First-principles data

Q: What does DFT-PBE give for the (11-20) surface plane of CdHgSeTe in P3m1, No. 156 (9.1 Å thick film)?
A: The ionization energy is 5.39 eV.

Q: What does DFT-PBE give for a neutral silicon vacancy (site 3 of 3) in Nb3WSi8 in Immm, No. 71 (36-atom supercell)?
A: The density of states within about 0.4 eV of the Fermi level is 0.382 states/eV per atom.

Task: estimate the DFT (LDA) result for V3MoO8 in Immm (remark: doubtful).
Answer: volume 9.7 Å³/atom

Q: What does DFT-PBE give for tin-site iron (site 2 of 2) in SnC in P6_3mc, No. 186 (1/16 substitution) (remark: doubtful: the moment doesn't fit the electron count, so bands are partly filled on this k-mesh)?
A: The theoretical gap between filled and empty levels is 0.000 eV.

Task: estimate the PET-OMat-S (machine-learned potential) result for SnSi6C7 in R3m, No. 160.
Answer: formation energy -0.03 eV/atom

Task: estimate the DFT (LDA) result for a 2D sheet of WSSe in P-3m1, No. 164 (1L) (remark: doubtful).
Answer: ionization energy 6.03 eV

Q: What does LAK give for IrSn2 in Fm-3m?
A: The density of states within about 0.4 eV of the Fermi level is 0.391 states/eV per atom.

Task: estimate the DFT-PBEsol result for Pb substituting for Al in alpha-CaAlF5 in C2/c (1 in 4) (remark: doubtful: it includes the strain energy of another functional's geometry).
Answer: substitution energy 7.20 eV

Q: What does DFT-PBEsol give for InGa2Al3As2P4 in P1?
A: The hole mass (harmonic mean over directions) is 0.224 m_e and the energy of mixing from InGa2Al3P6 and InGa2Al3As6 in the Cm structure is 4.464 meV/atom.

Task: estimate the DFT-PBEsol result for Au4CuAgSn6 in P3m1.
Answer: density of states within about 0.4 eV of the Fermi level 0.339 states/eV per atom and energy of mixing from Au2CuSn3 and Au2AgSn3 in the P-6m2 structure 0.222 meV/atom

Task: estimate the DFT-PBE result for oxygen-site fluorine in quartz-type GeO2 (1/18 substitution) (remark: doubtful: it includes the strain energy of another functional's geometry).
Answer: substitution energy 0.97 eV

Task: estimate the GLLB-SC result for GeSi2N4 in I-42d, No. 122.
Answer: theoretical band gap 5.22 eV

Task: estimate the PBE+D3 result for a neutral gallium-on-aluminum antisite defect (site 3 of 3) in Ga5Al3As8 in P3m1, No. 156 (48-atom supercell).
Answer: theoretical widest gap near the Fermi level 0.452 eV and theoretical gap between filled and empty levels 0.452 eV

Q: What does r²SCAN+D3(BJ) give for the (0001) surface plane of YbMg2Sb2 in P-3m1, No. 164 (7.4 Å thick film) (remark: 4f levels left out)?
A: The electron affinity is 2.25 eV.

Task: estimate the DFT-r2SCAN result for a neutral barium vacancy in perovskite BaZrS3 in Pnma, No. 62 (40-atom supercell).
Answer: mean outward shift of the defect site's first shell of neighbours 0.056 Å and largest shift of a host atom 0.113 Å

As measured, CoPt (P4/mmm) has a = 2.691, c = 3.684 Å (diffraction). As measured, CoPt (phase not stated) has a density of 15.7 g/cm³ (X-ray density).
Q: What does DFT-PBEsol give for L10 CoPt in P4/mmm?
A: The lattice constant a is 2.656 Å, the lattice constant c is 3.664 Å, the density is 16.32 g/cm³, the mean distance to the nearest neighbour is 2.623 Å and the shortest distance between two atoms is 2.623 Å.

Q: What does PET-OMat-S+D3(BJ) (machine-learned potential) give for Bi6Sb2SeSTe10 in P1?
A: The formation energy is -0.22 eV/atom.

Q: What does PET-OMat-S (machine-learned potential) give for aluminum-site iron in A15 Nb3Al (1/8 substitution)?
A: The substitution energy is 0.42 eV.

Q: What does DFT-PBE give for a neutral S vacancy in a sheet of NbS2 (36-atom cell)?
A: The density of states within about 0.4 eV of the Fermi level is 0.399 states/eV per atom.

Q: What does MACE-MPA-0+D3(BJ) (machine-learned potential) give for a neutral Hf-on-Sn antisite in HfSn2Se6 in C2/m (27-atom cell, from the pure elements)?
A: The formation energy is -2.75 eV.

Q: What does PBE+D3(BJ) give for Se substituting for Te (site 3 of 5) in Bi2Sb4Te9 in P-1 (1 in 18)?
A: The lattice constant a is 4.294 Å, the lattice constant b is 10.34 Å, the lattice constant c is 11.37 Å, the mean distance from the doped site to its 3 nearest neighbours is 2.867 Å and the change in volume per atom is -0.883 %.

Task: estimate the r²SCAN+rVV10 result for SrPbHfTiO6 in Pmmm.
Answer: hole mass (harmonic mean over directions) 0.505 m_e and highest zone-centre vibration of the computed cell 830.0 cm⁻¹

Measurements on InSb (F-43m) find a volume of 33.98 Å³/atom (diffraction).
Q: What does PET-OMat-S (machine-learned potential) give for InSb in I-4m2, No. 119 (remark: doubtful)?
A: The volume is 36.5 Å³/atom.

Q: What does DFT-r2SCAN give for MgZnCd2O4 in Amm2, No. 38?
A: The formation energy is -1.70 eV/atom.